How well do first-principles methods describe C22H19NOSe (P1)?

Volume: calculated: r2SCAN+D3(BJ) 9.982 Å³/atom; MACE-MPA-0+D3(BJ) (machine-learned potential) 10.78 Å³/atom; r2SCAN+rVV10 9.92 Å³/atom; HSE06+D3(BJ) 10.08 Å³/atom; rVV10 10.01 Å³/atom | lab: 10.32 Å³/atom (100 K, diffraction)